DFT results

| Crystal | Symmetry | Functional | Result | lab value |
|---|---|---|---|---|
| Rb3AuS2 | R-3c | DFT-HSE06 | theoretical lowest direct bandgap 3.32 eV; theoretical SOC-corrected band gap 3.23 eV; theoretical lowest direct bandgap including spin-orbit interaction 3.23 eV | - |
| C18H16O4S2 | #2 | r²SCAN+rVV10 | ΔEf -0.14 eV per atom | - |
| LaNi2Ga | #51 | DFT-r2SCAN | mean Bader charge on lanthanum atoms 1.36 e; mean Bader charge on nickel atoms -0.45 e; mean Bader charge on gallium atoms -0.47 e | - |
| BaLaNiNbO6 | #1 | r²SCAN+U | stiffness coefficient c11 237 GPa; stiffness coefficient c12 86.9 GPa; stiffness coefficient c13 119 GPa; stiffness coefficient c22 236 GPa; stiffness coefficient c23 119 GPa; stiffness coefficient c33 251 GPa | - |
| AcScPuO6 | P-31c | DFT-r2SCAN | electron effective mass in the ab plane 30 m₀; effective electron mass in the c direction 26 m₀ | - |
| Rb2TiO3 | Cmce | r²SCAN shifted to the HSE06 gap | direct optical absorption onset E_onset at 1 μm⁻¹ 5.68 eV; theoretical onset energy in excess of the band gap Eg 0.07 eV; direct optical absorption onset E_onset at 10 μm⁻¹ 5.81 eV; absorption coefficient at 589 nm from direct transitions 0.00 per μm; ideal PCE at 0.5 μm absorber thickness (direct transitions only) 0.0 % | - |
| TlTaSi3O9 | #188 | DFT-r2SCAN | ΔEf -2.85 eV per atom | - |
| MnRh4Al3 | #47 | DFT-r2SCAN | volume-normalised absorption cross-section of a small spherical particle in water over 400–700 nm 15 μm²/μm³; volume-normalised absorption cross-section of a small spherical particle in water over 700–1350 nm 5.7 μm²/μm³ | - |
| silver titanyl phosphate (AgTiO(PO4)) | #15 | DFT-r2SCAN | distance to the convex hull 27 meV per atom; cohesion energy 5.50 eV per atom; density ρ 4.74 g/cm3 | - |
| Cs2LaPrSe4 | #10 | r²SCAN+rVV10 | electron effective mass for density of states calculations 1.0 m₀; conduction band effective density of states Nc at room temperature 2.5e+19 per cm³; energy offset of the second conduction band from the first 0.02 eV; effective mass of holes 0.97 m₀; mdh* 1.8 m₀; 300 K effective density of valence-band states NV 6.2e+19 per cm³ | - |
| K2HgGeCl6 | #146 | DFT-HSE06 | theoretical lowest direct bandgap 2.61 eV; theoretical SOC-corrected band gap 1.79 eV; theoretical lowest direct bandgap including spin-orbit interaction 2.60 eV | - |
| CaZnMn3Si5O15 | #2 | DFT-HSE06 | largest absolute integrated magnetization in any Mn atomic sphere 4.26 Bohr magnetons | - |
| scandium phosphate (ScPO4) | #186 | DFT-HSE06 | theoretical lowest direct bandgap 6.72 eV; theoretical SOC-corrected band gap 6.71 eV | ScPO4 (I41/amd): optical gap 7.5 eV (powder, exciton peak in VUV luminescence excitation spectrum) |
| Cs3Ca2NpSe6 | C2/m | r²SCAN+rVV10 | mean Cs Bader volume 37.3 Å^3; mean Ca Bader volume 14.3 Å^3; mean Np Bader volume 19.7 Å^3; mean Se Bader volume 38.5 Å^3 | - |
| Co3U2O8 | Pnnm | r²SCAN+U | cell volume per atom 12.5 Å^3/atom | volume 12.45 Å³/atom (diffraction) |
| EuAcCl4 | #15 | r²SCAN+rVV10 | abs(m_spin) on Eu (SOC) 6.89 Bohr magnetons; total spin mag. moment incl. SO coupling 7.14 μB per formula unit | - |